Task: estimate the r2SCAN+U result for CrMgF4 in C2/c.
Answer: modulus of elasticity in shear 36.3 GPa, E 91.2 GPa, Poisson ratio (ν) 0.26, theoretical density 3.56 g/cc, bulk modulus (K) 53.0 GPa and elastic anisotropy (universal index) 1.4

Task: estimate the r2SCAN meta-GGA result for Cu7SrO12 in Im-3.
Answer: bulk modulus B 193 GPa

Task: estimate the r2SCAN meta-GGA result for GaZrSc in P63/mmc.
Answer: modulus of the zirconium nuclear quadrupole coupling e²Qq/h 11.4 MHz, highest pure quadrupole resonance frequency of zirconium 3.41 MHz, gallium electric field gradient (V_zz) 2.71 ×10²¹ V/m², asymmetry parameter of the electric field gradient at Ga 0.33, modulus of the gallium nuclear quadrupole coupling e²Qq/h 11.2 MHz and highest pure quadrupole resonance frequency of gallium 5.70 MHz

Task: estimate the r2SCAN+U result for MoSiP3O11 in R-3c.
Answer: average electron effective mass 18.00 m_e

Task: estimate the r2SCAN meta-GGA result for AuSc in Pnma.
Answer: E_f -0.85 eV per atom
In the lab, AuSc (Pm-3m) shows a formation enthalpy of -152 kJ/mol.

Task: estimate the r2SCAN meta-GGA result for ReFr5O6 in C2/m.
Answer: hole effective mass m_h* at 4° to the [101] axis 3.1 m_e, hole effective mass m_h* at 6° to the [10−1] axis 14 m_e and m_h* along b 18 m_e

Q: What does r2SCAN meta-GGA give for VMn3S6 in R3?
A: The mean atomic volume is 17.8 Å³ per atom.

Task: estimate the r2SCAN+U+rVV10 result for CrTlK2Br6 in P21/c.
Answer: magnetic moment per atom 0.00 Bohr magnetons per atom

Task: estimate the r2SCAN+U result for SnMnMgF6 in P312.
Answer: Pugh's ratio B/G 3.20, P-wave velocity V_P 4.98 km s⁻¹, v_t 2.34 km s⁻¹, mean acoustic wave velocity 2.64 km s⁻¹, Debye temp. 323 K and κ_min 0.91 W m⁻¹ K⁻¹

Task: estimate the r2SCAN + spin-orbit coupling result for K4GeO4 in P-1.
Answer: VB spin splitting 0.00 meV, valence-band linear Rashba/Dresselhaus spin-splitting coefficient 0.00 eV Å, spin splitting of the conduction band 0.00 meV and spin-splitting parameter α of the conduction band 0.00 eV Å

Task: estimate the r2SCAN meta-GGA result for Mg2BaSi2 in P21/m.
Answer: barium electric field gradient (V_zz) 6.59 ×10²¹ V/m², asymmetry parameter of the electric field gradient at Ba 0.03, modulus of the barium nuclear quadrupole coupling e²Qq/h 37.6 MHz and highest pure quadrupole resonance frequency of barium 18.8 MHz

Q: What does r2SCAN meta-GGA give for AuLa2Si in Amm2?
A: The bulk modulus B is 64 GPa.